Task: estimate the r2SCAN+rVV10 result for tetragonal Cd4MnIn2Te8 (cadmium manganese indium telluride) (space group I-4m2).
Answer: K0 35 GPa

Q: What does r²SCAN give for GdBiSe3 (space group R3m)?
A: The magnetic moment is 0.00 μ_B/atom.

Task: estimate the r2SCAN+rVV10 result for orthorhombic Hf2AlSi2 (hafnium aluminum silicide) (space group Immm).
Answer: elongation of the equilibrium crystal shape 1.18, degree of flatness of the equilibrium particle shape 1.115, fractional area of the dominant set of symmetry-equivalent faces on the Wulff polyhedron 41 %, area-weighted mean surface energy from the Wulff construction 1.72 J/m2, formation energy at a particle size of 5 nm -0.465 eV/atom and equilibrium morphology sphericity 0.94

Task: estimate the r²SCAN result for tetragonal U3Co4Ge7 (uranium cobalt germanide) (space group I4/mmm).
Answer: atomic volume 16.8 A^3/atom

Task: estimate the r²SCAN result for NaCl-type lithium hydride.
Answer: atomic volume 8.0 A^3/atom
Experiment gives it a volume of 8.16 Å³/atom (diffraction).

Task: estimate the r²SCAN result for orthorhombic Bi16Mg7InO48 (bismuth magnesium indium oxide) (space group Fmmm).
Answer: theoretical bandgap energy 0.00 eV

Q: What does r²SCAN give for cubic zirconium orthosilicate (space group F-43m)?
A: The K0 is 110 GPa.
Experiment gives ZrSiO4 (phase not stated) a bulk modulus of 228 GPa.

Q: What does r²SCAN give for orthorhombic Cu24Al7Si (copper aluminum silicide) (space group Imm2)?
A: The ρ is 7.54 g/cc, the energy above the convex hull of competing phases is 1 meV atom⁻¹, the cohesion energy is 4.04 eV/atom and the density of states at the Fermi energy is 0.29 per eV per atom.

Q: What does r2SCAN+rVV10, against HSE06's band edges give for C on the S site in trigonal molybdenum sulfide selenide (space group P-3m1)?
A: The acceptor level above the VBM is 0.87 eV, the ionisation energy of the defect's deepest level with respect to the closer band edge is 0.42 eV, the peak emission energy Eem of the defect is 0.85 eV and the classical energy barrier to non-radiative capture at the defect is 6.62 eV.

Q: What does r²SCAN give for tetragonal Ca2Ni2H5 (calcium nickel hydride) (space group P4/mmm)?
A: The magnetic moment is 0.00 μ_B/atom.

Task: estimate the r2SCAN+rVV10 result for a (101) slab of orthorhombic SrSnS3 (strontium tin sulfide) (space group Pnma).
Answer: surface energy per unit area 0.62 J/m2

Q: What does r2SCAN+D4 give for SiTe (space group Cmc21)?
A: The E_exf is 15.8 meV/Å².